How well do first-principles methods describe RbCd3V3O11 (P21/c)?

### Volume
| source | value | notes |
|---|---|---|
| r2SCAN | 14.23 Å³/atom | calculated |
| experiment | 14.22 Å³/atom | diffraction |